Calculated properties

La₂CuSi (lanthanum copper silicide) (space group Amm2) by hybrid DFT (HSE06) → calculated band-gap energy 0.0 eV
Cs₂CdS₂ (cesium cadmium sulfide) (space group Ibam), biaxially strained by -0.8% in the (010) plane by hybrid DFT (HSE06) → calculated band-gap energy 3.3 eV
Ge₃SnTe₄ (space group R3̄m) by optB86b-vdW → calculated band-gap energy 0.2 eV
HgAlAsSe (space group R3m) by GW (G0W0@HSE06) → calculated band-gap energy 1.3 eV
Sr2Ag2AsPO8 (space group Amm2) by PBEsol+D3(BJ) → calculated band-gap energy 1.6 eV
Ag₂C₃CuN₃S₃ (space group Cm) by r2SCAN+D4 → calculated band-gap energy 2.4 eV
MgCdS₂ (magnesium cadmium sulfide) (space group R3m) by r2SCANh → calculated band-gap energy 3.0 eV
MgPbSSe (space group C2/m) by B3PW91 → calculated band-gap energy 2.7 eV
rhombohedral potassium metaniobate, +3% shear deformation between [112̄0] and [11̄00] by mBEEF → calculated band-gap energy 3.2 eV
BrClCuLi₄N (space group Imm2), biaxially strained by +1% in the (010) plane by WC → calculated band-gap energy 1.1 eV
Ba2LaTaO6 (space group R-3) by MS1 → calculated band-gap energy 4.1 eV
CsClF6 (space group R-3), +0.8% biaxial strain in the (0001) plane by r2SCAN+D3(BJ)-ATM → calculated band-gap energy 3.7 eV
CuPt₇Ge₂ (copper platinum germanide) (space group Cm) by hybrid DFT (HSE06) → calculated band-gap energy 0.0 eV
CdZnSe2 (space group P3m1) by HISS → calculated band-gap energy 2.1 eV [measured: CdZnSe2 (alloy, F-43m): band gap = 2.1 eV (experimental value quoted from Adachi's 2009 compilation)]
CHfNZr (space group P6̄m2) by DFT (LDA) → calculated band-gap energy 0.0 eV
O (space group Cmcm), at 3 GPa by DFT (LDA) → calculated band-gap energy 0.9 eV